We ran PBE on Ta2NbCN2 [Imm2] (under biaxial strain of -2% in the (001) plane) and found that its V/N is 11.5 Å3/atom.
In the lab, unstrained CuGaSe2 (I-42d) shows a volume of 21.76 Å³/atom (293 K, diffraction). We ran PBEsol on CuGaSe2 [P6_3/mmc] (under biaxial strain of +1.5% in the (0001) plane) and found that its V/N is 23.1 Å3/atom.
We ran r2SCAN+rVV10 on ordered Sn0.5Ge0.5Se [Pmc2_1] (-4.5% strain applied along the [100] axis) and found that its V/N is 25.3 Å3/atom.
When Pt3Zn3Al2 [R3m] is calculated with PET-OMAD-S (machine-learned potential), the V/N is 15.7 Å3/atom.
We ran PBE on Ga2AlN2As [P3m1] and found that its V/N is 14.9 Å3/atom.
As measured, SiC (P3m1) has a volume of 10.34 Å³/atom (diffraction). We ran EDIP (force field) on 21R-SiC [R3m] and found that its V/N is 10.4 Å3/atom.
We ran PET-OMat-S (machine-learned potential) on WRuN [P4/nmm] (+2.4% uniaxial strain along [100]) and found that its V/N is 11.8 Å3/atom.
When Ga2NP [P3m1] (at 2.5 GPa) is calculated with PBE+D3(BJ), the V/N is 15.5 Å3/atom.
We ran PBEsol on LiCo2O4 [Imma] and found that its V/N is 9.0 Å3/atom.
We ran PBEsol on Co6GeSi5 [Pmm2] (-0.75% strain applied along the [001] axis) and found that its V/N is 11.1 Å3/atom.
When Mg2CdZnO4 [P4/mmm] (+1% biaxial strain in the (110) plane) is calculated with MACE-MPA-0 (machine-learned potential), the V/N is 11.2 Å3/atom.
When Cs2CuInI6 [Fm-3m] is calculated with PBE, the V/N is 40.9 Å3/atom.
We ran PBE on Ga3Al2As3Sb2 [I-4m2] (at 3 GPa) and found that its V/N is 24.9 Å3/atom.
We ran PBE on ordered CdSe0.5Te0.5 [R3m] (under biaxial strain of -2.4% in the (0001) plane) and found that its V/N is 32.0 Å3/atom.
We ran PBE+D3(BJ) on W3MoSe8 [Imm2] (+2% biaxial strain in the (010) plane) and found that its V/N is 20.5 Å3/atom.
When PbWO4 (I41/a) is measured, the volume is 14.81 Å³/atom (290 K, diffraction). We ran PBE on scheelite-type PbWO4 [I41/a] and found that its V/N is 15.8 Å3/atom.
When unstrained NiMn (P4/mmm) is measured, the volume is 11.89 Å³/atom (diffraction). When NiMn [P4/mmm] (-1.5% strain applied along the [001] axis) is calculated with MEAM (force field), the V/N is 11.7 Å3/atom.
When Ge3Si [P-6m2] (+1% uniaxial strain along [0001]) is calculated with PET-OMAD-S (machine-learned potential), the V/N is 22.1 Å3/atom.
When unstrained SiO2 (C2221) is measured, the volume is 15.08 Å³/atom (diffraction). When orthorhombic tridymite (SiO2) [C222_1] (+4.5% strain applied along the [010] axis) is calculated with MACE-MPA-0 (machine-learned potential), the V/N is 16.3 Å3/atom.
When Nb2ZrTiO8 [Pmm2] is calculated with PET-OMat-S (machine-learned potential), the V/N is 10.9 Å3/atom.
We ran PBE on Ag2In [P6_3/mmc] and found that its V/N is 19.8 Å3/atom.
We ran PBE on Cd4Zn2S5Te [P3m1] (P = 0.5 GPa) and found that its V/N is 25.3 Å3/atom.
We ran optB88-vdW on SrZn2N2 [P2/m] (+0.8% strain applied along the [100] axis) and found that its V/N is 15.1 Å3/atom.
When MnFePtNi9 [P4mm] is calculated with PBEsol, the V/N is 11.0 Å3/atom.
In the lab, TiC (Fm-3m) at ambient pressure shows a volume of 10.13 Å³/atom (diffraction). We ran MEAM (force field) on rock-salt TiC [Fm-3m] (at 2 GPa) and found that its V/N is 10.7 Å3/atom.
We ran LDA on PtNi3Ge2Si2 [Pm] (+1% uniaxial strain along [001]) and found that its V/N is 13.1 Å3/atom.
In experiments on unstrained BaTiO3 (Pm-3m), the volume is 12.89 Å³/atom (diffraction). We ran PBEsol on cubic perovskite BaTiO3 (under biaxial strain of +1.5% in the (110) plane) and found that its V/N is 12.9 Å3/atom.
We ran PBEsol on AgGaOS [P3m1] and found that its V/N is 16.3 Å3/atom.
When ordered KCl0.8I0.2 [R-3m] (P = 4 GPa) is calculated with PET-OMat-S (machine-learned potential), the V/N is 29.3 Å3/atom.
Experiment gives unstrained Rb2S3 (Cmc21) a volume of 30.28 Å³/atom (diffraction). We ran PET-OMat-S (machine-learned potential) on Rb2S3 [Cmc2_1] (under biaxial strain of +1% in the (100) plane) and found that its V/N is 32.5 Å3/atom.
When Sr2ZrTiO6 [Amm2] is calculated with rigid-ion Morse (force field) (remark: doubtful), the V/N is 13.3 Å3/atom.
In the lab, Si3N4 (P63/m) shows a volume of 10.40 Å³/atom (295 K, diffraction). We ran revPBE+D3(BJ) on willemite-II Si3N4 [I-43d] and found that its V/N is 9.5 Å3/atom.